Computed values

We ran r2SCAN+rVV10 shifted to the HSE06 gap on cubic K6BaCl8 in Fm-3m, no. 225 and found that its long-wavelength refractive index is 1.55, its clamped-ion dielectric permittivity ε(∞) is 2.39, its 589 nm refractive index is 1.56, its Abbe value is 48, its energy at which direct absorption first reaches 1 per micrometre is 6.65 eV and its computed absorption onset relative to the band gap is 0.01 eV. We ran r2SCAN+rVV10 shifted to the HSE06 gap on tungstenite (WS2) in P63/mmc, no. 194 and found that its long-wavelength refractive index is 3.30, its clamped-ion dielectric permittivity ε(∞) is 10.9, its 589 nm refractive index is 3.86, its zero-frequency electronic birefringence Δn(0) is 0.705, its birefringence (λ = 589 nm) is 1.249 and its energy at which direct absorption first reaches 1 per micrometre is 2.25 eV. In experiments on WS2 (P63/mmc), the refractive index is 3.75 (at 1550 nm, in the basal plane, spectroscopic ellipsometry) and the size of the birefringence is 1.31 (roughly, optically negative, for light of 1,550 nm, by spectroscopic ellipsometry, on exfoliated multilayer flakes). In experiments on WS2 (3R, R3m), the electronic permittivity is 6.8 (along c, from reflectance at 0.83 um, at liquid-nitrogen temperature). When monoclinic CdSbSe2Cl in C2/m, no. 12 is calculated with r2SCAN+rVV10 shifted to the HSE06 gap, the long-wavelength refractive index is 2.96, the clamped-ion dielectric permittivity ε(∞) is 8.77, the 589 nm refractive index is 3.46, the zero-frequency electronic birefringence Δn(0) is 0.563, the birefringence (λ = 589 nm) is 0.932 and the energy at which direct absorption first reaches 1 per micrometre is 2.35 eV. We ran r2SCAN shifted to the HSE06 gap on monoclinic CaPd2F8 in C2/m, no. 12 and found that its long-wavelength refractive index is 1.87, its clamped-ion dielectric permittivity ε(∞) is 3.51, its 589 nm refractive index is 2.03, its zero-frequency electronic birefringence Δn(0) is 0.436, its birefringence (λ = 589 nm) is 0.727 and its energy at which direct absorption first reaches 1 per micrometre is 3.26 eV.